Computed values

(100)-oriented MgS2 surface (Pa-3)
functional: r²SCAN
ionisation energy: 5.8 eV

Ba3P2 (I-42d)
functional: HSE06
computed band gap with SOC: 0.65 eV

TlTb5Te4 (I4/m)
functional: r²SCAN
density ρ: 8.45 g/cc
energy relative to competing phases: -1 meV per atom
electronic density of states at the Fermi level N(E_F): 0.37 per eV per atom

SnS2 (Fd-3m), Cr on Sn's site
functional: r2SCAN, against HSE06's band edges
donor CTL below the CB minimum: 1.70 eV
defect acceptor level above the valence band edge: 0.68 eV
deepest defect level measured from the nearest band edge: 0.68 eV

Fe4Co (I4/mmm)
functional: r²SCAN
largest local moment: 2.90 μ_B
μ_0M_s: 2.52 T
absolute spin polarisation at the Fermi level: 38 %
magnetic energy difference ΔE = E_other − E_FM (lowest-energy other order): 150 meV per magnetic atom

Al2CS (I-42d), Pd_Al center
functional: the study of a defect (r2SCAN, against HSE06's band edges, with one trapped carrier's self-interaction removed)
defect formation energy E_f (E_F at midgap, most favorable chemical potentials): 3.91 eV

(111)-oriented CrB-type YGe surface (Cmcm)
functional: r²SCAN
adsorption energy of the undissociated N2 molecule with the r²SCAN meta-GGA: -0.41 eV

(10-10)-oriented FeCo6Ge surface (P-6m2)
functional: r²SCAN
surface formation energy: 1.7 J/m^2

CuGePS (Pmn21)
functional: r²SCAN
compression modulus: 86 GPa

(10-14)-oriented alpha-NaAlO2 surface
functional: r²SCAN
surface formation energy: 0.9 J/m^2

AlVO4 (P-1)
functional: r²SCAN
magnetic moment per atom: 0.0 μB/atom

Rb2HgSnTe4 (I-42m), (110) surface
functional: r²SCAN
ionisation energy: 3.4 eV

Ti2GeO6 (P321), no spin
functional: r²SCAN
volume per atom: 10 Å3/atom

Ag8Mg3Ga4MoF28 (Pm)
functional: HSE06
computed E_g: 1.0 eV

(101)-oriented Fe5Pt surface (Cmmm)
functional: r²SCAN
surface formation energy: 2.5 J/m^2

Y5Re2O12 (C2/m)
functional: r2SCAN, with faces that a learned potential relaxed and DFT didn't
5 nm particle formation energy from slabs optimized with a machine learning potential rather than DFT: -3.031 eV per atom

Sc2SnO5 (C2/c), (110) surface
functional: r²SCAN
surface formation energy: 1.1 J/m^2

Na5Gd4Si4O16F (I-4)
functional: an estimate of Ce³⁺'s light (r2SCAN+U ΔSCF and a learned potential's force constants)
estimated Stokes shift of the Ce³⁺ emission: 0.61 eV
est. emission FWHM per band (Ce³⁺ doublet, 300 K): 309 meV

YGa2 (P6/mmm)
functional: r²SCAN
elongation of the equilibrium crystal habit: 1
flatness of the equilibrium crystal shape: 1.09
weighted surface energy of the Wulff shape: 1.15 J/m^2
E_form (5 nm NP): -0.577 eV per atom
sphericity Ψ of the equilibrium particle shape: 0.91

Ba24Te15SeO72 (P3m1)
functional: r²SCAN
computed E_g: 3.2 eV

Ti4SnO10 (P42/mnm)
functional: r2SCAN+rVV10
computed E_g: 2.3 eV

Ga28Al3SbO48 (P1)
functional: r2SCANh
density ρ: 5.79 g/cc
energy relative to competing phases: 34 meV per atom

Sr2Ga3Al (P-6m2)
functional: r²SCAN
density ρ: 4.34 g/cc
energy relative to competing phases: 3 meV per atom
cohesive energy: 3.14 eV per atom
electronic density of states at the Fermi level N(E_F): 0.41 per eV per atom

(10-12)-oriented HoAgSeS surface (P3m1)
functional: DD-RSH-CAM, as a correction to r2SCAN+rVV10
remark: 4f levels left out
IP (DD-RSH-CAM): 6.08 eV
electron affinity χ calculated with DD-RSH-CAM: 2.94 eV

Ti3Pb (P63/mmc)
functional: r²SCAN
volume per atom: 19 Å3/atom

(111)-oriented HfCuGe2 surface (P4/nmm)
functional: r²SCAN
surface formation energy: 1.6 J/m^2

LiPdGa2 (Fm-3m)
functional: r²SCAN
volume per atom: 14 Å3/atom
experiment: volume = 13.87 Å³/atom (diffraction)

YBiRu2O7 (Imma)
functional: r²SCAN
E_form: -1.8 eV per atom

La6Ga11TaO28 (C2)
functional: r2SCAN+rVV10
G: 43 GPa
Young modulus: 116 GPa

SrB4O7 (Pmn21)
functional: r²SCAN
compression modulus: 160 GPa

Al5C3N (P63/mmc)
functional: HSE06
computed minimum direct band gap: 3.07 eV

(001)-oriented Pd3Bi2S2 surface (C2/m)
functional: r²SCAN
surface formation energy: 0.3 J/m^2